Simulation summary

1. Ta₂LiNaO₆ (Cmmm, No. 65): PBE average electron effective mass 0.44 m_0
2. SnWO₄ (P4/mmm, No. 123): PET-OMAD-S (machine-learned potential) atomic volume 10.5 Å³ per atom [expt.: SnWO4 (Pnna): volume 13.65 Å³/atom (diffraction)]
3. zirconium silicate (ZrSiO₄) (P2₁/c, No. 14): PBEsol atomic volume 10.0 Å³ per atom [expt.: ZrSiO4 (I41/amd): volume 10.90 Å³/atom (diffraction)]
4. NbLuS₆, freestanding sheet: PBE theoretical energy band gap 0.00 eV
5. NbTa (Cmmm, No. 65): PET-OMAD-S (machine-learned potential) lowest zone-centre optic mode frequency (negative when imaginary) 97.33 1/cm
6. BiSb₃Se₆ (R3m, No. 160): revPBE+D3 atomic volume 28.2 Å³ per atom
7. PtP₂SnSe₆ (C2, No. 5), uniaxial strain ∥ [001]: +1%: GW (G0W0@PBE) theoretical energy band gap 1.18 eV
8. wurtzite magnesium oxide, uniaxial strain ∥ [1-100]: -2.4%: GW (G0W0@LDA) theoretical energy band gap 6.07 eV [expt.: unstrained MgO (rock-salt, Fm-3m): band gap 7.8 eV (approximate)]
9. hexagonal boron nitride, uniaxial strain ∥ [0001]: +2%: r2SCAN+rVV10 atomic volume 9.0 Å³ per atom [expt.: unstrained BN (P63/mmc): volume 9.04 Å³/atom (diffraction)]
10. Ti₂SnBa₃O₉ (Cmm2, No. 35): r2SCAN ΔE_f -3.10 eV atom⁻¹
11. rocksalt strontium sulfide (Fm-3m, No. 225): LDA atomic volume 25.9 Å³ per atom [expt.: volume 27.26 Å³/atom (diffraction)]
12. Co₃RuSi₈ (R-3m, No. 166): SevenNet-0 (machine-learned potential) ΔE_f -0.45 eV atom⁻¹